Simulation summary

Experiment gives Co3S2Sn2 (rhombohedral, R-3m) a density of 7.29 g/cm³ (123 K, calculated from X-ray cell). Experiment gives Co3S2Sn2 (shandite, R-3m) a = 5.368, c = 13.183 Å (single crystal, hexagonal setting, diffraction). At the PBEsol level, Co$_{3}$S$_{2}$Sn$_{2}$ (R$\bar{3}$m, rhombohedral) (NSP calculation) shows a lattice parameter a of 5.284 Å, a lattice parameter c of 12.98 Å, a mass per unit volume of 7.592 g/cm3 and an average nearest-neighbour interatomic distance of 2.281 Å.
According to LDA, As$_{5}$P$_{3}$Zr$_{4}$ (Pm, monoclinic) has a lattice parameter a of 6.614 Å, a lattice constant b of 3.583 Å, a lattice parameter c of 8.881 Å, a mass per unit volume of 6.568 g/cm3, an average nearest-neighbour interatomic distance of 2.644 Å and a lattice parameter β (conventional cell) of 90.28 °.
At the rev-vdW-DF2 level, ReWSe4 (P-6m2) shows a lattice parameter a of 3.308 Å, a lattice parameter c of 12.93 Å, a mass per unit volume of 9.296 g/cm3 and an average nearest-neighbour interatomic distance of 2.540 Å.
At the r²SCAN level, BiCuO$_{2}$ (Immm, orthorhombic) (-0.75% (010) biaxial strain) shows a lattice parameter a of 3.961 Å, a lattice constant b of 5.943 Å, a lattice parameter c of 11.11 Å, a mass per unit volume of 7.734 g/cm3, an average nearest-neighbour interatomic distance of 1.911 Å and a minimum distance from O to its nearest neighbors of 1.817 Å.